{"compound": "BaSi", "space_group": "Cmcm", "system": "on the lattice of SrSi", "method": "DFT (PBE)", "avg. Fermi velocity vF [10⁵ m/s]": 2.920}
{"compound": "CsCl-type CuPd", "system": "under biaxial strain of -1.2% in the (001) plane", "method": "DFT (PBEsol)", "avg. Fermi velocity vF [10⁵ m/s]": 3.652, "direction-averaged Drude plasma frequency [eV]": 6.027, "Drude ħω_p (ab-plane component) [eV]": 6.070, "c-axis Drude plasma frequency [eV]": 5.941, "product of resistivity and electron mean free path, averaged over directions [10⁻¹⁶ Ω m²]": 8.337, "basal-plane resistivity scaling figure of merit (ρ0λ) [10⁻¹⁶ Ω m²]": 8.317}
{"compound": "Pd-Ag compound PdAg", "space_group": "P4/mmm, tetragonal", "system": "in the PdZn lattice", "method": "DFT (PBE)", "avg. Fermi velocity vF [10⁵ m/s]": 5.160}
{"compound": "Ru-Pt-Ni compound Ru2PtNi", "space_group": "P-6m2, hexagonal", "method": "WC", "avg. Fermi velocity vF [10⁵ m/s]": 3.122}
{"compound": "AgAl3", "space_group": "Pm-3m", "system": "on the lattice of CuAl3", "method": "DFT (PBEsol)", "remark": "doubtful", "avg. Fermi velocity vF [10⁵ m/s]": 12.86}
{"compound": "fcc silver", "method": "r2SCAN meta-GGA", "avg. Fermi velocity vF [10⁵ m/s]": 14.68, "direction-averaged Drude plasma frequency [eV]": 9.331, "product of resistivity and electron mean free path, averaged over directions [10⁻¹⁶ Ω m²]": 8.523, "experiment": "plasma energy = 9.01 eV (from infrared optical properties)"}
{"compound": "L12 LaPd3", "space_group": "Pm-3m, cubic", "method": "r2SCAN meta-GGA", "avg. Fermi velocity vF [10⁵ m/s]": 7.819, "direction-averaged Drude plasma frequency [eV]": 4.606, "product of resistivity and electron mean free path, averaged over directions [10⁻¹⁶ Ω m²]": 19.01}
{"compound": "B2 MoTa", "method": "DFT (PBE)", "remark": "doubtful", "avg. Fermi velocity vF [10⁵ m/s]": 7.454}
{"compound": "Ag-Al compound AgAl", "space_group": "P-3m1, trigonal", "method": "DFT (PBEsol)", "avg. Fermi velocity vF [10⁵ m/s]": 8.566, "polycrystalline shear modulus in the Voigt-Reuss-Hill approximation [GPa]": 26.90, "Young's modulus E in the Hill approximation [GPa]": 74.12, "c11 [GPa]": 137.0, "c12 [GPa]": 80.38, "c13 [GPa]": 76.03}
{"compound": "LiGa", "space_group": "Fd-3m", "system": "-2% biaxial strain in the (001) plane", "method": "vdW-DF2", "avg. Fermi velocity vF [10⁵ m/s]": 7.327, "energy difference ΔE with respect to the unstrained lattice [meV/atom]": 1.113, "⟨σ∥⟩ (tension positive) [GPa]": -0.493}
{"compound": "hexagonal close-packed magnesium", "system": "under biaxial strain of +1% in the (0001) plane", "method": "PBE+D3", "remark": "doubtful", "avg. Fermi velocity vF [10⁵ m/s]": 9.183}
{"compound": "La-In compound LaIn3", "space_group": "Pm-3m, cubic", "system": "ε_[110] = +3%, uniaxial", "method": "PBE+D3(BJ)", "remark": "doubtful", "avg. Fermi velocity vF [10⁵ m/s]": 5.738}
{"compound": "L12 Pd3Ti", "space_group": "Pm-3m, cubic", "system": "ε_[001] = -1.6%, uniaxial", "method": "DFT (PBEsol)", "avg. Fermi velocity vF [10⁵ m/s]": 2.567, "direction-averaged Drude plasma frequency [eV]": 2.635, "Drude ħω_p (ab-plane component) [eV]": 2.671, "c-axis Drude plasma frequency [eV]": 2.560, "product of resistivity and electron mean free path, averaged over directions [10⁻¹⁶ Ω m²]": 32.04, "basal-plane resistivity scaling figure of merit (ρ0λ) [10⁻¹⁶ Ω m²]": 32.04}
{"compound": "L12 CuPt3", "method": "DFT (PBEsol)", "avg. Fermi velocity vF [10⁵ m/s]": 4.047, "direction-averaged Drude plasma frequency [eV]": 6.551, "product of resistivity and electron mean free path, averaged over directions [10⁻¹⁶ Ω m²]": 6.755}
{"compound": "tetragonal titanium hydride", "method": "DFT (PBEsol)", "remark": "doubtful", "avg. Fermi velocity vF [10⁵ m/s]": 2.409}
{"compound": "B2 AlIr", "method": "r2SCAN meta-GGA", "avg. Fermi velocity vF [10⁵ m/s]": 5.069, "direction-averaged Drude plasma frequency [eV]": 4.338, "product of resistivity and electron mean free path, averaged over directions [10⁻¹⁶ Ω m²]": 24.28}
{"compound": "cubic rhenium trioxide", "space_group": "Pm-3m, cubic", "method": "rev-vdW-DF2", "avg. Fermi velocity vF [10⁵ m/s]": 8.292}